Calculated properties

crystal	space group	case	experimental value	theory	remark	result
In4AlP4As	Cm	-	-	PBEsol+D3	-	heat of formation -0.26 eV atom⁻¹
Zr4As5P3	Pm	-	-	DFT (LDA)	-	density of states within about 0.4 eV of the Fermi energy 0.187 states/eV per atom
SnSe	-	free-standing 2D crystal	-	hybrid DFT (HSE06)	-	theoretical minimum direct band gap 1.185 eV
In2GaAlO6	Cm	-	-	DFT (r2SCAN)	-	electron band mass 0.26 mₑ
cubic CsPbBr3	Pm-3m	-	-	DFT (PBE)	-	heat of formation -1.40 eV atom⁻¹
TaSiC2	P3m1	-	-	DFT (PBE)	-	density of states within about 0.2 eV of the Fermi energy 0.217 states/eV per atom; arithmetic mean of the Voigt and Reuss shear moduli 89.06 GPa; VRH-averaged elastic modulus E 233.1 GPa; elastic constant C11 367.8 GPa; elastic constant C12 107.0 GPa; elastic constant C13 120.0 GPa
SbFeS3	R3c	-	-	DFT (PBEsol)	-	theoretical density 5.223 g/cm³; average nearest-neighbor distance ⟨d_NN⟩ 2.305 angstrom; lattice constant a 6.278 angstrom; c 15.30 angstrom; ⟨d_NN⟩ (S site, 3-fold coordination) 2.403 angstrom
Mo2S3Se	-	free-standing 2D crystal	-	DFT (PBE)	doubtful: the gap is so narrow that the bands may be crossed or inverted	theoretical bandgap 0.03 eV
SrBi2	Cmcm	-	-	BLYP	without LO-TO splitting	highest Γ-point phonon frequency 107 cm-1
Cr2WMoN4	P3m1	-2% biaxial strain in the (0001) plane	-	DFT (r2SCAN)	-	density of states within about 0.2 eV of the Fermi energy 0.493 states/eV per atom
CsCuI3	P63/mmc	-	-	PBEsol+D3(BJ)	doubtful: it includes the strain energy of another functional's geometry	heat of formation -0.95 eV atom⁻¹
GeSe	Ibam	at 2 GPa	GeSe (Pnma) at ambient pressure: density = 5.6 g/cm³	DFT (r2SCAN)	-	theoretical density 5.419 g/cm³; average nearest-neighbor distance ⟨d_NN⟩ 2.536 angstrom; minimum distance from Ge to any other atom 2.536 angstrom
In2AsSb	C222	-0.5% uniaxial strain along [100]	-	DFT (LDA)	-	atomic volume 24.0 Å3/atom
Al4AsSb3	Cmmm	-	-	DFT (r2SCAN)	-	maximum first-shell bond length around aluminum 3.454 angstrom
TaVTe2	R-3m	-	-	DFT (PBEsol)	-	heat of formation 0.19 eV atom⁻¹
ideal β-cristobalite GeO2	Fd-3m	-	GeO2 (rutile-type, P42/mnm): highest zone-centre phonon = 873 cm⁻¹ (300 K, micro-Raman spectroscopy)	DFT (PBE)	without LO-TO splitting	highest Γ-point phonon frequency 1054 cm-1